Computed values

At the PBEsol level, MgAl intermetallic in P4/nmm shows a calculated energy gap of 0.00 eV. Experiment gives MgAl (phase not stated) a band gap of 0 eV (metallic, no gap). At the HSE06 level, Y2PtTe2 (yttrium platinum telluride) in R-3m shows a calculated energy gap of 0.00 eV. At the GW (G0W0 from r2SCAN) level, thortveitite-type Sc2Ge2O7 in C2/m shows a calculated energy gap of 7.11 eV. According to GW (G0W0 from r2SCAN), GeTe (germanium monotelluride) in I4mm (start: r²SCAN) has a calculated energy gap of 0.53 eV. As measured, GeTe (distorted rock salt, R3m) has a band gap of 0.6 eV. At the HSE06 level, TlCaCl3 in Pnma shows a calculated energy gap of 5.37 eV. According to r2SCAN, Sr2BiTaO6 in P21/c has a calculated energy gap of 2.81 eV. At the HSE06 level, monoclinic zirconium dioxide shows a calculated energy gap of 5.21 eV. Measurements on it find a band gap of 5.5 eV. According to HSE06, ThGeO4 in I41/a has a calculated energy gap of 6.08 eV. According to HSE06, LuCuSe2 in P3m1 has a calculated energy gap of 2.19 eV. According to GW (G0W0 from r2SCAN), GaSbO4 (gallium antimonate) in Cmmm (start: r²SCAN) has a calculated energy gap of 3.62 eV. According to HSE06, TlYSe2 (thallium yttrium selenide) in R-3m has a calculated energy gap of 1.80 eV. According to r2SCAN, A15 trimolybdenum silicide in Pm-3n has a calculated energy gap of 0.00 eV. As measured, it has a band gap of 0 eV (a metal, no gap). According to HSE06, SiO2 (silicon dioxide) in Fd-3m has a calculated energy gap of 7.16 eV. Measurements on SiO2 (amorphous, fused silica) find a band gap of 8.9 eV. According to r2SCAN, CuGaSSe in I2_12_12_1 has a calculated energy gap of 0.91 eV. In experiments on CuGaSSe (I-42d), the optical gap is 1.92 eV (temperature not clearly stated, probably 77 K, absorption). According to HSE06, BaH2S2 in Cmc2_1 has a calculated energy gap of 4.41 eV. At the HSE06+D3 level, AsO3Sb in Pc shows a calculated energy gap of 3.39 eV. At the GW (G0W0 from r2SCAN) level, InOI (indium oxyiodide) in Pmmn (start: r²SCAN) shows a calculated energy gap of 2.65 eV. At the HSE06 level, CdPt3O6 in Cmmm shows a calculated energy gap of 1.21 eV. According to r2SCAN+rVV10, LuMgPb in I4/mmm has a calculated energy gap of 0.00 eV. At the HSE06 level, CdTiS3 in I-42d shows a calculated energy gap of 2.57 eV. At the DD-RSH-CAM with spin-orbit coupling level, Li4AgCl5 (lithium silver chloride) in R-3m shows a calculated energy gap of 6.92 eV. At the HSE06 level, LiCuO (lithium copper oxide) in Cmme shows a calculated energy gap of 2.47 eV. According to r2SCAN+rVV10, ClI2In3 in Cmcm has a calculated energy gap of 1.25 eV. At the DD-r2SCANH with spin-orbit coupling level, ordered Rb0.5Na0.5TaO3 in Amm2 shows a calculated energy gap of 4.40 eV.